First-principles data

TiNb2Ni2Ru [I4/mmm]
functional: PET-OMat-S (machine-learned potential)
volume per atom: 14.6 A^3/atom

tetragonal barium silver germanide (BaAg<sub>3</sub>Ge) [I4mm]
functional: DFT-HSE06
volume per atom: 24.4 A^3/atom

orthorhombic cobalt boride (CoB) [Pnma], ε<sub>biax</sub> = +1.5% in the (010) plane
functional: HSEsol
volume per atom: 7.4 A^3/atom
expt.: unstrained CoB (Pnma): volume 7.86 Å³/atom (diffraction)

trigonal lead mercury tin sulfide (PbHgSnS<sub>3</sub>) [P3m1]
functional: PET-OMat-S (machine-learned potential)
volume per atom: 24.6 A^3/atom